DFT results

GFN1-xTB (tight binding) predicts that ordered Ge$_{0.5}$Si$_{0.5}$C (R3m) (at 5 GPa) has a volume of 11.9 Å³ per atom.
r²SCAN predicts that ordered Al$_{0.5}$Ga$_{0.5}$SbO$_4$ (P2) has a mean distance from Al to its 6 nearest neighbours of 1.920 Å and a mean distance from Ga to its 6 nearest neighbours of 1.972 Å.
DD-RSH-CAM predicts that pyrite-type SnO$_2$ (-0.5% uniaxial strain along [111]) has a calculated band gap of 3.79 eV. When unstrained SnO2 (rutile, P42/mnm) is measured, the band gap is 3.7 eV (0 K).
HSE06 predicts that Cr1 Te2 (Pa$\bar{3}$) has a net magnetic moment of 1.33 μB per atom. When Cr1 Te2 (P-3m1) is measured, the saturation moment per atom is 0.5667 μB.
HSE06 gives AgCu6Ge (P-6m2) a calculated band gap of 0.00 eV.
PBEsol gives ordered Mg$_{0.4}$Cd$_{0.6}$S (Imm2) (remark: without LO-TO splitting) a highest zone-center phonon frequency of 350 cm⁻¹.
PET-OMat-S+D3(BJ) (machine-learned potential) predicts that CsKS (F-43m) has a formation energy of -1.11 eV per atom.
r²SCAN predicts that Ba1 La2 O6 Ti1 (R3) has a hole mass (harmonic mean over directions) of 1.662 m_e, a shear modulus (Hill average) of 33.81 GPa, a Young's modulus (Hill average) of 90.80 GPa, an elastic constant C11 of 202.4 GPa and an elastic constant C12 of 119.5 GPa.
MS0 predicts that Pd1 Pt1 Sr2 (R3m) has a formation energy of -0.59 eV per atom.
PET-OMat-S (machine-learned potential) predicts that Fe2CuAl3 (P4/mmm) (-0.75% uniaxial strain along [110]) has a lowest optical phonon at the zone centre (negative if imaginary) of 138.6 cm⁻¹.
r²SCAN gives ordered HfSb$_{0.25}$As$_{0.75}$Bi (I4mm) (remark: doubtful: the cell and its end members may not have kept one structure) an energy of mixing from HfAsBi and HfSbBi in the P4/nmm structure of 22.14 meV/atom.
HSE06 predicts that Al1 Ba1 Cd1 Pt2 (I$\bar{4}$m2) has a volume of 22.6 Å³ per atom.